First-principles data

an optimally tuned hybrid with spin-orbit coupling run on BaSc2Te4 (Pnma) finished: calculated energy gap = 1.20 eV
r2SCAN meta-GGA run on hexagonal KGaMo3O8 (P6_3mc, hexagonal) finished: D_calc = 4.39 g/cc, atomization energy per atom = 5.30 eV/atom
HSE06 hybrid DFT run on tetragonal KNaTiGeO5 (P4/nmm, tetragonal) finished: calculated energy gap = 5.20 eV
r2SCAN meta-GGA run on tetragonal BeGaSiBN4 (I-4, tetragonal) finished: mean atomic volume = 8.3 Å3/atom
DFT (PBEsol) run on rhombohedral Hf12N13 (R-3, rhombohedral) finished: D_calc = 13.16 g/cc, energy relative to the most stable decomposition products = 1 meV/atom, total DOS at the Fermi energy = 0.24 per eV per atom
r2SCAN meta-GGA run on rhombohedral NiIr3Si4 (R3, rhombohedral), no spin finished: formation energy from the elements = -0.55 eV/atom
r2SCAN meta-GGA run on monoclinic MgIrO4 (P2_1/c, monoclinic), neutral O vacancy (VO), O-rich finished: defect formation enthalpy ΔHf = 1.96 eV
r2SCAN meta-GGA run on monoclinic Ca2CuNbO6 (P2_1/c, monoclinic) finished: energy relative to the most stable decomposition products = 57 meV/atom
r2SCAN+rVV10 run on trigonal Sr4Be2Sb2S3 (P-3m1, trigonal), neutral S vacancy (VS), S-rich finished: defect formation enthalpy ΔHf = 5.40 eV
r2SCAN meta-GGA run on stetindite (CeSiO4) finished: incompressibility = 167 GPa; vs experiment: bulk modulus 171 GPa (zircon, powder, 300 K, high-pressure synchrotron XRD)
r2SCAN meta-GGA run on orthorhombic Tc3Co(012) slab (Pmmn, orthorhombic) finished: γ_surf = 3.02 J/m^2
HSE06 hybrid DFT run on Ba4Ru3O10 (Cmce) finished: calculated direct band gap = 1.59 eV